DFT results

crystal & space group & case & observed & method & result \\
\hline
MgMnSi & P4/nmm & - & - & DFT-PBEsol & a-axis lattice constant 3.785 angstrom; lattice constant c 6.326 angstrom; ρ 3.933 g/cm^3; mean nearest-neighbour distance 2.499 angstrom; shortest Si nearest-neighbour distance 2.364 angstrom; maximum distance from Si to its first-shell neighbors 2.364 angstrom \\
W$_2$Sn$_2$S$_3$Se$_5$ & P3m1 & - & - & r2SCAN+rVV10 & a-axis lattice constant 3.568 angstrom; lattice constant c 24.37 angstrom; ρ 6.772 g/cm^3; mean nearest-neighbour distance 2.559 angstrom \\
MgZn7O8 & Cm & +1.6% biaxial strain in the (100) plane & - & DFT-r2SCAN & a-axis lattice constant 10.42 angstrom; unit-cell parameter b 6.593 angstrom; lattice constant c 7.514 angstrom; ρ 5.265 g/cm^3; mean nearest-neighbour distance 1.979 angstrom; shortest O nearest-neighbour distance 1.965 angstrom \\
VHfTa$_2$C$_3$ & Cm & - & - & DFT-r2SCAN & a-axis lattice constant 10.35 angstrom; unit-cell parameter b 3.137 angstrom; lattice constant c 5.402 angstrom; ρ 12.10 g/cm^3; mean nearest-neighbour distance 2.123 angstrom; conventional unit cell angle β 100.9 deg \\
TaWMo3 & Cm & -3.6% biaxial strain in the (001) plane & - & DFT-r2SCAN & a-axis lattice constant 12.64 angstrom; unit-cell parameter b 4.332 angstrom; lattice constant c 2.893 angstrom; ρ 13.81 g/cm^3; mean nearest-neighbour distance 2.647 angstrom; shortest Ta nearest-neighbour distance 2.679 angstrom \\
In$_3$Y$_3$Se$_2$S$_4$ & P1 & - & - & DFT-PBEsol & a-axis lattice constant 6.840 angstrom; unit-cell parameter b 6.840 angstrom; lattice constant c 7.909 angstrom; ρ 4.855 g/cm^3; mean nearest-neighbour distance 2.825 angstrom \\
ordered Hg$_{0.75}$Mg$_{0.25}$S & Amm2 & - & - & DFT-HSE06 & a-axis lattice constant 4.160 angstrom; unit-cell parameter b 8.287 angstrom; lattice constant c 11.69 angstrom; ρ 6.216 g/cm^3; mean nearest-neighbour distance 2.513 angstrom; shortest Hg nearest-neighbour distance 2.549 angstrom \\
GaAlZn$_4$O$_7$ & P6$_3$/mmc & +1.5% biaxial strain parallel to (0001) & - & DFT-r2SCAN & a-axis lattice constant 3.213 angstrom; lattice constant c 32.65 angstrom; ρ 5.352 g/cm^3; mean nearest-neighbour distance 1.960 angstrom; shortest Zn nearest-neighbour distance 1.970 angstrom; maximum distance from Zn to its first-shell neighbors 1.976 angstrom \\
RuK$_2$F$_6$ & P$\bar{3}$m1 & - & - & DFT-r2SCAN & a-axis lattice constant 5.731 angstrom; lattice constant c 4.584 angstrom; ρ 3.736 g/cm^3; mean nearest-neighbour distance 2.119 angstrom \\
LiSc2BiO6 & R3 & R3 order with 25% unlike pairs & - & DFT-HSE06 & a-axis lattice constant 5.343 angstrom; lattice constant c 14.37 angstrom; ρ 5.634 g/cm^3; mean nearest-neighbour distance 2.047 angstrom \\
Ga3NAs2 & I-4m2 & - & - & DFT-r2SCAN & a-axis lattice constant 3.755 angstrom; lattice constant c 15.67 angstrom; ρ 5.606 g/cm^3; mean nearest-neighbour distance 2.248 angstrom; shortest As nearest-neighbour distance 2.389 angstrom; maximum distance from As to its first-shell neighbors 2.395 angstrom \\
Hf2ZrNi4Si4 & Immm & +2% uniaxial strain along [001] & - & DFT-r2SCAN & a-axis lattice constant 3.813 angstrom; unit-cell parameter b 6.333 angstrom; lattice constant c 12.84 angstrom; ρ 8.520 g/cm^3; mean nearest-neighbour distance 2.457 angstrom; shortest Ni nearest-neighbour distance 2.341 angstrom \\
ordered Sr$_{0.25}$Ca$_{0.75}$O & Pm$\bar{3}$m & - & - & DFT-HSE06 & a-axis lattice constant 4.911 angstrom; ρ 3.811 g/cm^3; mean nearest-neighbour distance 2.456 angstrom \\
Ga$_4$Ba$_3$Ge$_2$ & C2/m & +0.75% biaxial strain parallel to (001) & - & DFT-r2SCAN & a-axis lattice constant 12.81 angstrom; unit-cell parameter b 4.404 angstrom; lattice constant c 9.074 angstrom; ρ 5.427 g/cm^3; mean nearest-neighbour distance 2.853 angstrom; ε$_⊥$ (normal to the (001) plane) -0.367 % \\
InSbSe & Cm & - & - & r2SCAN+rVV10 & a-axis lattice constant 15.97 angstrom; unit-cell parameter b 4.070 angstrom; lattice constant c 6.807 angstrom; ρ 5.191 g/cm^3; mean nearest-neighbour distance 2.705 angstrom; conventional unit cell angle β 114.1 deg \\
MnRb$_2$Br$_4$ & Fmmm & +1% [001] uniaxial strain & - & DFT-r2SCAN & a-axis lattice constant 7.518 angstrom; unit-cell parameter b 7.523 angstrom; lattice constant c 17.16 angstrom; ρ 3.733 g/cm^3; mean nearest-neighbour distance 2.901 angstrom; shortest Br nearest-neighbour distance 2.659 angstrom \\
Sn$_2$Co & I4/mcm & - & a = 6.361, c = 5.45 Å (tetragonal) & DFT-r2SCAN & a-axis lattice constant 6.316 angstrom; lattice constant c 5.429 angstrom; ρ 9.088 g/cm^3; mean nearest-neighbour distance 2.716 angstrom \\
Tb$_3$TlRb$_2$S$_6$ & C2/m & at 0.5 GPa & - & DFT-PBEsol & a-axis lattice constant 6.932 angstrom; unit-cell parameter b 12.01 angstrom; lattice constant c 7.804 angstrom; ρ 5.591 g/cm^3; mean nearest-neighbour distance 2.854 angstrom; shortest Tl nearest-neighbour distance 3.217 angstrom \\
36H-SiC & - & -2.25% biaxial strain parallel to (0001) & unstrained SiC (4-layer polytype, P63mc): density 3.21 g/cm³ (ceramic, sintered, mixed 4H/6H, powder with 0.6 wt% O); unstrained SiC (P3m1): a = 3.078, c = 90.65 Å (diffraction) & DFT-HSE06 & a-axis lattice constant 3.004 angstrom; lattice constant c 90.90 angstrom; ρ 3.373 g/cm^3; mean nearest-neighbour distance 1.850 angstrom; shortest Si nearest-neighbour distance 1.849 angstrom; maximum distance from Si to its first-shell neighbors 1.885 angstrom \\
Pd$_4$Sr$_2$As$_3$ & I$\bar{4}$m2 & - & - & DFT-r2SCAN & a-axis lattice constant 4.338 angstrom; lattice constant c 19.95 angstrom; ρ 7.304 g/cm^3; mean nearest-neighbour distance 2.657 angstrom; shortest Sr nearest-neighbour distance 3.255 angstrom; maximum distance from Sr to its first-shell neighbors 3.503 angstrom \\
C$_7$H$_{10}$O$_5$ & P2$_1$ & - & - & r2SCAN+D3(BJ) & a-axis lattice constant 5.171 angstrom; unit-cell parameter b 7.686 angstrom; lattice constant c 9.620 angstrom; ρ 1.516 g/cm^3; mean nearest-neighbour distance 1.144 angstrom; conventional unit cell angle β 93.67 deg \\
IrSr$_2$O$_4$ & I4/mmm & at 15 GPa & IrSr2O4 (K2MgF4 type, I4/mmm) at ambient pressure: a = 3.89, c = 12.92 Å & DFT-r2SCAN & a-axis lattice constant 3.830 angstrom; lattice constant c 12.28 angstrom; ρ 7.954 g/cm^3; mean nearest-neighbour distance 2.063 angstrom; average distance from the Ir site to its 6 nearest neighbors 1.953 angstrom \\
Cu$_3$Ag & P4/nmm & - & - & DFT-r2SCAN & a-axis lattice constant 2.760 angstrom; lattice constant c 13.62 angstrom; ρ 9.557 g/cm^3; mean nearest-neighbour distance 2.538 angstrom \\
USiS & P4/nmm & +0.8% biaxial strain parallel to (001) & unstrained USiS (tetragonal, P4/nmm): a = 3.767, c = 8.285 Å, density 8.42 g/cm³ (calculated from X-ray cell) & DFT-PBEsol & a-axis lattice constant 3.741 angstrom; lattice constant c 7.806 angstrom; ρ 9.064 g/cm^3; mean nearest-neighbour distance 2.665 angstrom; shortest S nearest-neighbour distance 2.675 angstrom; maximum distance from S to its first-shell neighbors 2.745 angstrom \\